Simulation summary

formula, space group, case, theory, remark, result, measured
Nb7Ta2, "C2/m, monoclinic", 2 GPa, HSE06, -, volume 17.7 Å³ per atom, -
ordered Ga0.25In0.75N, "C2/m, monoclinic", -, PBEsol, -, volume 11.8 Å³ per atom, -
FePdCu2, I-4m2, -, MACE-MPA-0 (machine-learned potential), -, shear modulus (Hill average) 58.15 GPa; Young's modulus (Hill average) 155.6 GPa; elastic constant C11 200.2 GPa; elastic constant C12 138.4 GPa; elastic constant C13 139.9 GPa; elastic constant C33 205.5 GPa, -
FeSn2, I4/mcm, -1.6% biaxial strain in the (001) plane, PBEsol, -, density of states within about 0.2 eV of the Fermi level 0.543 states/eV per atom; spin polarisation near the Fermi level -34.56 %; largest spin moment on one atom 1.488 μB; magnetocrystalline anisotropy (positive for an easy axis) -0.247 meV/atom; magnetocrystalline anisotropy per volume (positive for an easy axis) -2.232 MJ/m³; orbital moment of the most magnetic element 0.037 μB, "unstrained FeSn2 (I4/mcm): ordered moment 1.7 μB (for Fe, 5 K, magnetic structure in MAGNDATA)"
CoRh3Sc2Sn2, "Fmmm, orthorhombic", -, HSE06, -, density of states within about 0.2 eV of the Fermi level 0.401 states/eV per atom, -
Mg4S2I3Br, Cm, on the lattice of Mg4Se2I3Br, r2SCAN+D3(BJ), -, mean distance to the nearest neighbour 2.747 Å; mean distance from the S site to its 6 nearest neighbours 2.709 Å, -
SrPbGe2O6, Fm-3m, -1.5% uniaxial strain along [111], PBEsol, -, volume 11.1 Å³ per atom, -
Mg2O8V3, "C2/m, monoclinic", -, r²SCAN, -, lattice constant a 10.55 Å; lattice constant b 5.724 Å; lattice constant c 4.784 Å; density 4.092 g/cm³; mean distance to the nearest neighbour 1.874 Å; β of the conventional cell 112.3 °, -
BiSb2Te3, "P-3m1, trigonal", -, r2SCAN+D3(BJ), -, volume 32.9 Å³ per atom, -
Mo3S8V, "P63/mmc, hexagonal", -, HSE06, -, calculated band gap 0.00 eV, -
HfLi2N6Zr3, "Cm, monoclinic", -, PET-OMat-S (machine-learned potential), -, volume 11.9 Å³ per atom, -
CoPd7, "I4/mmm, tetragonal", -, PBEsol, not the ground state, calculated band gap 0.00 eV, -